Computed values

Ti₂Al₂CN (Imm2)
functional: MACE-MPA-0 (machine-learned potential)
bulk modulus: 167 GPa

ordered Rb₀.₅Na₀.₅AgTe (P3̄m1)
functional: MACE-MPA-0 (machine-learned potential)
bulk modulus: 24 GPa

RbIrS₂ (R3m)
functional: DFT-PBEsol
bulk modulus: 77 GPa

Ca₂NiCu (Amm2)
functional: DFT-PBEsol
bulk modulus: 44 GPa

ScRh₂Ag (P4/mmm)
functional: DFT-PBEsol
bulk modulus: 174 GPa

Sn4HfS4Se6 (P3m1)
functional: PET-OMAD-S+D3(BJ) (machine-learned potential)
bulk modulus: 43 GPa

Ni₂MnCu (C2/c)
functional: DFT-PBEsol
remark: not the ground state
bulk modulus: 177 GPa

ordered Mo₃Ge₀.₅Si₀.₅ (Pm3̄)
functional: DFT-PBEsol
bulk modulus: 263 GPa

V6IrGa (Pm-3)
functional: DFT-HSE06
bulk modulus: 232 GPa

ZrGeO4 (Cmmm)
functional: vdW-DF-cx
bulk modulus: 202 GPa
observed: ZrGeO4 (I41/a): bulk modulus 238 GPa (high-pressure angle-dispersive powder X-ray diffraction)

CaOCl (C2/m)
functional: PET-MAD-S 1.6 (machine-learned potential)
bulk modulus: 26 GPa

CsRbNa2S2 (P4mm)
functional: PET-MAD-S 1.6 (machine-learned potential)
bulk modulus: 23 GPa